Calculated properties

Compound & Symmetry & System & Theory & Remark & Result & experiment \\
\hline
CaBaPI & #25 & - & r²SCAN & - & conduction-band effective mass 0.40 m_e & - \\
PtPdAu2 intermetallic & #10 & - & PET-MAD-S 1.6 (machine-learned potential) & - & Hill-averaged shear modulus GH 35.56 GPa; Young's modulus (Voigt–Reuss–Hill average) 99.46 GPa; Hill-averaged Poisson ratio 0.398; aggregate compressional wave velocity VP 3.445 km s⁻¹; isotropic aggregate VS 1.416 km s⁻¹; elastic Debye temperature θD 188.3 K & - \\
ordered CdS0.5Se0.25Te0.25 & #8 & - & PBEsol & - & minimum distance from Cd to its nearest neighbors 2.537 angstrom; longest Cd–X distance (X = first-shell neighbor) 2.767 angstrom & - \\
fcc platinum & - & biaxial ε∥ = -1.5%, (001) plane & MEAM (force field) & - & volume per atom 14.9 Å³/atom & unstrained Pt (Fm-3m): volume = 15.08 Å³/atom (diffraction) \\
MgZnSe2 & P3m1 & - & PET-OMat-S (machine-learned potential) & - & elastic stiffness coefficient c44 16.59 GPa; Hill-averaged Poisson ratio 0.323; aggregate compressional wave velocity VP 4.296 km s⁻¹; isotropic aggregate VS 2.196 km s⁻¹; elastic Debye temperature θD 249.5 K & - \\
CdCs2SeSO6 & #160 & pressure: 3 GPa & LDA & - & volume per atom 16.4 Å³/atom & - \\
Fe3Co2 intermetallic & #69 & biaxial ε∥ = +2%, (100) plane & PBEsol & - & longest Fe–X distance (X = first-shell neighbor) 2.447 angstrom; lattice strain Δd/d0 of the (100) planes -2.338 % & - \\
Cu3Au-type Pt3Ti & - & biaxial ε∥ = +2.4%, (001) plane & PBEsol & - & D(E) averaged from about 0.2 eV below to about 0.2 eV above EF 0.459 states/eV per atom; mean Fermi speed 2.591 10⁵ m/s; E_strain 17.87 meV atom⁻¹; mean biaxial stress (tension positive) 7.892 GPa & - \\
demicheleite-(Cl) (bismuth sulfochloride) & - & uniaxially strained by +1% along [010] & PET-MAD-S 1.6+D3(BJ) (machine-learned potential) & - & volume per atom 25.8 Å³/atom & unstrained BiSCl (Pnma): volume = 25.79 Å³/atom (diffraction) \\
lanthanum arsenate & #141 & pressure: 8 GPa & PET-OMat-S+D3(BJ) (machine-learned potential) & - & volume per atom 14.2 Å³/atom & - \\
lead(II) bromide & #136 & biaxial ε∥ = +0.5%, (001) plane & PBEsol & without LO-TO splitting & highest optical phonon frequency at Γ 148 cm^-1 & - \\
ordered PdSi0.25Ge0.75 & #6 & - & LDA & - & formation energy per atom -0.51 eV per atom & - \\
RbCuAlN2 & P-4m2 & - & MACE-MPA-0 (machine-learned potential) & - & formation energy per atom -0.18 eV per atom & - \\
CrMnSi2 (chromium manganese silicide) & #4 & +3% [010] uniaxial strain, lateral dimensions fixed & PBE & - & net magnetic moment μ 0.58 μ_B/atom & - \\
W3MoSe6Te2 & Pm & - & HSE06@PBE & - & theoretical direct gap Eg,dir 1.406 eV & - \\
ordered NiGe0.25Si0.75 & #6 & +2% [010] uniaxial strain, lateral dimensions fixed & PW91 & - & D(E) averaged from about 0.2 eV below to about 0.2 eV above EF 0.307 states/eV per atom & - \\